Simulation summary

Within EAM (force field), W2Mo [I4/mmm] is found to have a volume of 16 Å³ per atom.
ordered Si0.5Ge0.5 [R-3m] (uniaxial [11-20] strain of -2%) was studied in GGA-PBEsol (remark: doubtful: the result may have an error that comes from the set-up or the analysis; without LO-TO splitting), where its top optical phonon equals 467 cm⁻¹. In the lab, Si0.5Ge0.5 (diamond-type random alloy, Fd-3m) shows a highest zone-centre phonon of 490 cm⁻¹ (film, 300 K, Raman scattering).
Within HSE06@PBE, sinoite (Si2N2O) (biaxially strained by +2% in the (100) plane) is found to have a calculated smallest direct gap of 6.289 eV.
Within GGA-PBE, WTi3Si4 [Pmm2] (uniaxial [001] strain of -3%) is found to have a lattice constant a of 3.058 Å, a lattice constant b of 8.164 Å, a lattice constant c of 4.733 Å, a density of 6.180 g/cm³, a mean distance to the nearest neighbour of 2.628 Å and a shortest distance from Ti to its first shell of neighbours of 2.622 Å.